Calculated properties

| formula | symmetry | system | functional | result | measured |
|---|---|---|---|---|---|
| MgCr2O4 | I41/amd, tetragonal | - | r2SCAN meta-GGA | a-axis lattice constant 5.921 angstrom; lattice parameter c 8.250 angstrom | a = 5.894, c = 8.315 Å (5.7 K, synchrotron X-ray powder diffraction) |
| GaAl2B2N5 | R3m, rhombohedral | point defect Ge(Ga), 1 in 4 | DFT (PBEsol) | a-axis lattice constant 2.915 angstrom; lattice parameter c 35.89 angstrom; mean distance between the dopant and its 4 nearest neighbours 1.844 angstrom; relative change in volume per atom -0.094 % | - |
| willemite-II Si3N4 | I-43d, cubic | point defect C(N), 1 in 16 | DFT (PBEsol) | a-axis lattice constant 6.499 angstrom; mean distance between the dopant and its 3 nearest neighbours 1.825 angstrom; relative change in volume per atom 1.177 % | - |
| zinc-blende AlP | - | point defect Pb(Al), 1 in 16 | DFT (PBEsol) | a-axis lattice constant 5.512 angstrom; mean distance between the dopant and its 4 nearest neighbours 2.655 angstrom; relative change in volume per atom 2.270 % | - |
| Ir3Ge7-type Mo3Sb7 | - | point defect Pb(Sb) (7-fold site), 1 in 28 | DFT (PBE) | a-axis lattice constant 9.675 angstrom; mean distance between the dopant and its 7 nearest neighbours 3.044 angstrom; relative change in volume per atom 0.506 % | - |
| TiWAl6 | C2/m, monoclinic | point defect Ga(Al) (next to 8 Al, 2 Ti and 2 W), 1 in 18 | r2SCAN meta-GGA | a-axis lattice constant 9.216 angstrom; b 3.775 angstrom; lattice parameter c 7.621 angstrom; mean distance between the dopant and its 12 nearest neighbours 2.783 angstrom; relative change in volume per atom -0.004 % | - |
| MgZn4O5 | Cm, monoclinic | - | DFT (PBEsol) | a-axis lattice constant 10.69 angstrom; b 3.234 angstrom; lattice parameter c 7.889 angstrom; calculated density 5.129 g cm⁻³; mean nearest-neighbor separation 1.969 angstrom; β (conventional cell) 119.7 degrees | - |
| Lu2AgTl | Fm-3m, cubic | point defect Au(Ag), 25% Au | DFT (PBEsol) | a-axis lattice constant 7.177 angstrom; mean distance between the dopant and its 8 nearest neighbours 3.088 angstrom; relative change in volume per atom -0.284 % | - |
| Zr2Ag | I4/mmm, tetragonal | - | DFT (PBE) | a-axis lattice constant 3.263 angstrom; lattice parameter c 12.10 angstrom; calculated density 7.480 g cm⁻³; mean nearest-neighbor separation 3.040 angstrom; shortest interatomic distance d_min 3.040 angstrom | a = 3.246, c = 12.004 Å (MoSi2 type) |
| Pb4GeSeTe4 | R3m | - | DFT (PBEsol) | a-axis lattice constant 4.416 angstrom; lattice parameter c 54.63 angstrom; calculated density 8.050 g cm⁻³; mean nearest-neighbor separation 3.073 angstrom; shortest interatomic distance d_min 2.949 angstrom | - |
| In2GaAlO6 | Cm, monoclinic | - | DFT (PBEsol) | a-axis lattice constant 12.13 angstrom; b 3.127 angstrom; lattice parameter c 6.399 angstrom | - |
| ZrCo3B2 | P6/mmm, hexagonal | - | DFT (PBE) | a-axis lattice constant 4.855 angstrom; lattice parameter c 3.037 angstrom; calculated density 7.758 g cm⁻³; mean nearest-neighbor separation 2.189 angstrom; average distance from Zr to its 20 nearest neighbors 2.863 angstrom | a = 4.863, c = 3.043 Å (diffraction) |
| Ta2VB6 | R-3m, rhombohedral | - | r2SCAN meta-GGA | a-axis lattice constant 5.294 angstrom; lattice parameter c 9.727 angstrom | - |
| Mn2V2O7 | C2/m, monoclinic | point defect N(O) (4-fold site), 1 in 21 | DFT (PBEsol) | a-axis lattice constant 6.218 angstrom; b 8.568 angstrom; lattice parameter c 4.998 angstrom; mean separation between the doped site and its nearest neighbour (NN) 1.817 angstrom; relative change in volume per atom -1.350 % | - |
| Al2InGaP3As | Cm, monoclinic | - | DFT (PBE) | a-axis lattice constant 13.30 angstrom; b 4.013 angstrom; lattice parameter c 6.938 angstrom | - |
| ZnAl2S4 | Fd-3m | - | DFT (PBE) | a-axis lattice constant 10.09 angstrom | a = 10.009 Å (α, spinel, single crystal) |